{"formula": "tin(IV) fluoride", "sg": "No. 139", "xc": "r2SCAN+rVV10", "average volume per atom [Å³/atom]": 13, "expt.": "volume 13.01 Å³/atom (diffraction)"}
{"formula": "ScAgC", "sg": "F-43m", "xc": "r2SCAN meta-GGA", "average volume per atom [Å³/atom]": 14}
{"formula": "Sc₃WN₅ (scandium tungsten nitride)", "sg": "No. 11", "xc": "r2SCAN meta-GGA", "average volume per atom [Å³/atom]": 12}
{"formula": "ZrTi2O6", "sg": "Pnma", "xc": "r2SCAN+U", "average volume per atom [Å³/atom]": 11}